First-principles data

rhombohedral sodium indate (space group #166); DFT (r2SCAN); volume: 12.4 Å³/atom
UCo2Ge2 (space group I4/mmm); DFT (r2SCAN); volume: 16.0 Å³/atom; vs experimental value: volume = 15.81 Å³/atom (diffraction)
cubic beryllium telluride (space group #216); DFT (r2SCAN); volume: 22.6 Å³/atom
rhombohedral Rb<sub>3</sub>B<sub>2</sub>C<sub>6</sub> (space group #166); r²SCAN+rVV10; volume: 29.8 Å³/atom